DFT results

lead telluride (P6₃/mmc); PBEsol0; calculated minimum direct band gap 1.940 eV; vs experiment: PbTe (rocksalt, Fm-3m): smallest direct gap = 0.32 eV (300 K)
Au4 O4 V1 (I4̄2m); DFT (PBEsol); electronic density of states near the Fermi level (within about 0.2 eV) 0.354 states/eV per atom
C1 Hf2 N1 (P4/mmm), -1.6% (001) biaxial strain; DFT (PBE); volume per atom 11.9 Å^3/atom
cubic SrF2 (Fm-3m); PBE+D3(BJ); harmonic average of the effective mass of holes over crystal directions 2.117 m_e
Ho11Mn4Pb9 (Cmmm); DFT (PBE); volume per atom 25.6 Å^3/atom
hcp zinc, +1% uniaxial strain parallel to [0001]; PET-OMat-S (machine-learned potential); ΔE vs. the undeformed cell 0.053 meV per atom; axial stress under uniaxial loading (tensile positive) 0.122 GPa
Ca1 Cl4 Sn1 (P4/nmm), external pressure of 1 GPa; DFT-LDA; calculated minimum direct band gap 2.987 eV
Co6 Fe7 Ni1 (P2/m); DFT (PBE); ΔE_f -0.04 eV per atom
WMo3S8 (P-6m2), -0.75% uniaxial strain along [11-20]; PBE+D3(BJ); a-axis length 3.148 angstrom; c-axis lattice parameter 24.19 angstrom; volumetric mass density 5.852 g cm⁻³; average nearest-neighbor distance 2.397 angstrom; min. W–1NN distance 2.403 angstrom; distance from tungsten to the furthest atom in its first coordination sphere 2.409 angstrom
C2 Ta3 (R3m); DFT-LDA; ΔE_f -0.60 eV per atom
ordered W₀.₇₅Mo₀.₂₅Se₁.₅Te₀.₅ (Pm), -1.6% (001) biaxial strain; PBE+D3(BJ); calculated minimum direct band gap 0.863 eV
ordered In₀.₅Ga₀.₅P₀.₅As₀.₅ (Pc), ordering with P1 symmetry, 50% of pairs unlike; DFT (PBE); ΔE_f -0.29 eV per atom
B2 N1 P1 (P6̄m2); GFN1-xTB (tight binding) (remark: doubtful: it relaxed to a cell whose proportions differ from the given one's by over 8%); Voigt–Reuss–Hill shear modulus 18.17 GPa; VRH Young's modulus 51.60 GPa; c11 402.7 GPa; c12 392.1 GPa; c13 12.02 GPa; c33 30.90 GPa
tetragonal SrTiO3 (I4/mcm), +1.5% uniaxial strain along [001]; DFT (PBEsol); volume per atom 11.9 Å^3/atom; vs experiment: unstrained SrTiO3 (I4/mcm): volume = 11.84 Å³/atom (diffraction)
Ge3Sn (P-6m2); DFT-LDA; ΔE_f 0.28 eV per atom
CsK3 (Fm-3m); DFT (r2SCAN) (remark: doubtful); mean magnitude of the group velocity on the Fermi surface 5.716 10⁵ m/s
Mn2 Pd1 (P3̄m1); DFT-LDA (remark: not the ground state); electronic density of states near the Fermi level (within about 0.2 eV) 1.394 states/eV per atom; mean magnitude of the group velocity on the Fermi surface 2.437 10⁵ m/s; spin polarization ratio near the Fermi energy 16.61 %; max. atomic spin moment m_s 3.279 μB
Ta2CN (P4/nmm), +2% biaxial strain in the (100) plane; WC; calculated bandgap energy 0.00 eV
ordered In₀.₂₅Ga₀.₇₅P₀.₅Sb₀.₅ (R3m); DFT (r2SCAN); volumetric mass density 5.058 g cm⁻³; average nearest-neighbor distance 2.475 angstrom; a-axis length 4.180 angstrom; c-axis lattice parameter 40.97 angstrom; mean Ga-site bond distance (CN = 4) 2.540 angstrom
Fe3 Ni2 (Fmmm), +0.5% (001) biaxial strain; LDA (VWN); net magnetic moment μ 1.58 Bohr magnetons per atom; vs experiment: unstrained Fe0.6Ni0.4 (alloy, Fm-3m): saturation moment per atom = 1.78 μB (magnetisation)
CaAsO3 (Fm-3m); DFT (PBEsol) (remark: doubtful); harmonic average of the effective mass of holes over crystal directions 0.544 m_e
O6 Ru1 Sr2 Zr1 (P4/mmm); DFT (PBE); volume per atom 13.5 Å^3/atom
iron(II) bromide, 2D sheet, at the lattice parameters of FeCl₂; DFT-LDA; electronic density of states near the Fermi level (within about 0.2 eV) 0.803 states/eV per atom; spin polarization ratio near the Fermi energy -99.99 %; max. atomic spin moment m_s 3.417 μB
Dion–Jacobson CsCa₂Nb₃O₁₀ (P4/mmm); MACE-MPA-0 (machine-learned potential) (remark: without LO-TO splitting); maximum zone-center phonon frequency (no LO-TO splitting) 879 cm^-1